Experiment gives unstrained Bi2S3 (Pnma) a volume of 25.11 Å³/atom (diffraction). Calculations on bismuth sulfide (Bi₂S₃) (space group R-3c) (-0.8% uniaxial deformation along [0001]) with SevenNet-0 (machine-learned potential) yield an atomic volume of 28 Å^3/atom.
With MACE-MPA-0 (machine-learned potential), we obtain for ScGe2GaSeS4 (space group Cm) an atomic volume of 22 Å^3/atom.